{"compound": "N8Si3Zr3", "space_group": "P-6", "system": "lattice parameters set to Ge3Si3N8 values", "method": "DFT (PBE)", "remark": "doubtful: a control may not isolate what it is meant to, or may not be quite as described", "calculated smallest direct gap [eV]": 1.158}
{"compound": "tausonite (O3SrTi)", "system": "+2% biaxial strain parallel to (111)", "method": "RPBE", "calculated smallest direct gap [eV]": 1.969, "measured": "unstrained O3SrTi (cubic perovskite, Pm-3m): smallest direct gap = 3.77 eV (single crystal, 300 K, spectroscopic ellipsometry)"}
{"compound": "AgNa3O3", "space_group": "P4_2/mnm", "method": "PBE0", "calculated smallest direct gap [eV]": 3.904}
{"compound": "C2SiZr", "space_group": "Cm", "system": "-3% uniaxial deformation along [001], cell otherwise fixed", "method": "HSE06@PBE", "calculated smallest direct gap [eV]": 0.612}
{"compound": "Mg4S2SeTe", "space_group": "P3m1", "system": "-4.5% biaxial strain in the (0001) plane, other dimensions held", "method": "GW (G₀W₀@PBE)", "calculated smallest direct gap [eV]": 2.474}
{"compound": "Ga2InN3", "space_group": "Cm", "system": "[010] axis strained uniaxially by -3%", "method": "HSE06@PBE", "calculated smallest direct gap [eV]": 1.664}
{"compound": "ordered Ga0.5Al0.5Sb", "space_group": "R3m", "system": "P = 0.5 GPa", "method": "DFT (PBE)", "calculated smallest direct gap [eV]": 0.198}
{"compound": "TeZn", "system": "-2% biaxial strain parallel to (110)", "method": "PBE0@PBE", "calculated smallest direct gap [eV]": 2.631, "measured": "unstrained TeZn (F-43m): band gap = 2.3 eV (300 K)"}